## Ti3Pt2NiGa3 (P-62m, No. 189)
HSE06 hybrid DFT results
DOS within ~0.2 eV of EF: 0.396 states/eV per atom

## Ca2N2F (C2/c), +2% biaxial strain in the (001) plane
r2SCAN-L results
DOS within ~0.2 eV of EF: 0.285 states/eV per atom

## Hf2IrCu (Fm-3m, No. 225), fixed Hf2FeCu cell
r2SCAN+rVV10 results
DOS within ~0.2 eV of EF: 0.595 states/eV per atom
Fermi-surface average of vF: 4.530 10⁵ m/s

## Y2Ga3Al3 (Pmmm, No. 47)
r2SCAN meta-GGA results
DOS within ~0.2 eV of EF: 0.364 states/eV per atom

## SrPdAs (P6_3/mmc, No. 194)
optB88-vdW results
DOS within ~0.2 eV of EF: 0.779 states/eV per atom

## Ta2Co (I4/mcm, No. 140), (001) in-plane biaxial strain of -3%, no out-of-plane cell relaxation
DFT-LDA results
DOS within ~0.2 eV of EF: 0.764 states/eV per atom

## HfZrAsP (P6_3mc, No. 186)
HSE06 hybrid DFT results
DOS within ~0.2 eV of EF: 0.188 states/eV per atom

## HfTa2W3 (P-3m1, No. 164)
WC results
DOS within ~0.2 eV of EF: 0.997 states/eV per atom

## MoRh2Zn (I4/mmm, No. 139), fixed TaRh2Zn cell
DFT-LDA results
DOS within ~0.2 eV of EF: 1.007 states/eV per atom
Fermi-surface average of vF: 2.768 10⁵ m/s

## RbMoSeO6 (P312, No. 149), +3% axial strain along [11-20] at fixed cross-section
HSE06 hybrid DFT results
remark: doubtful: the k-mesh, or the interpolation on it, may be too coarse
DOS within ~0.2 eV of EF: 0.155 states/eV per atom

## Zr4CN3 (R-3m)
DFT-LDA results
DOS within ~0.2 eV of EF: 0.305 states/eV per atom

## Pd3Zn (Pm-3m)
HSE06 hybrid DFT results
remark: doubtful
DOS within ~0.2 eV of EF: 0.679 states/eV per atom
Fermi-surface average of vF: 4.338 10⁵ m/s

## Ir2Zn3 (R-3m, No. 166)
MS-B86bl results
DOS within ~0.2 eV of EF: 0.898 states/eV per atom

## CaY3Pt4Mg2 (C2, No. 5)
r2SCAN+SOC results
DOS within ~0.2 eV of EF: 0.568 states/eV per atom

## D019 Fe3Ga, biaxial ε∥ = +1.6%, (10-10) plane
WC results
DOS within ~0.2 eV of EF: 0.768 states/eV per atom
spin polarization near the Fermi level: 2.72 %
max. atomic spin moment ms: 2.205 Bohr magnetons
experiment: unstrained Fe3Ga (Fm-3m): ordered moment = 2.5 μB (for Fe)

## V2ZnN (R-3m, No. 166)
HSE06 hybrid DFT results
DOS within ~0.2 eV of EF: 0.411 states/eV per atom
Fermi-surface average of vF: 4.466 10⁵ m/s

## YCo3B2 (P6/mmm, No. 191), pressurized to 20 GPa
HSE06 hybrid DFT results
DOS within ~0.2 eV of EF: 0.287 states/eV per atom

## Ti2TaZrN4 (I4/mmm), on the lattice of Ti2TaNbN4
DFT (PBEsol) results
DOS within ~0.2 eV of EF: 0.398 states/eV per atom

## MoCo2B4 (Immm, No. 71)
BEEF-vdW results
DOS within ~0.2 eV of EF: 0.281 states/eV per atom

## Zr2Nb2CN (P2/m, No. 10)
DFT (PBEsol) results
DOS within ~0.2 eV of EF: 0.429 states/eV per atom
GH: 93.77 GPa
Hill-averaged Young's modulus: 242.1 GPa
direction-averaged Drude plasma frequency: 3.341 eV
⟨ρλ⟩ (orientational average): 19.24 10⁻¹⁶ Ω m²
VRH Poisson's ratio: 0.291

## Hf3ZrRh2 (P4/mmm, No. 123), fixed Hf3TaRh2 cell
rev-vdW-DF2 results
DOS within ~0.2 eV of EF: 0.779 states/eV per atom

## ZrAlN2 (I4_1/amd, No. 141)
r2SCAN+rVV10 results
DOS within ~0.2 eV of EF: 0.223 states/eV per atom

## CrB-type YGe (Cmcm)
DFT-LDA results
DOS within ~0.2 eV of EF: 0.521 states/eV per atom
Fermi-surface average of vF: 4.429 10⁵ m/s

## AuCu4Ag (F-43m, No. 216)
DFT-LDA results
DOS within ~0.2 eV of EF: 0.327 states/eV per atom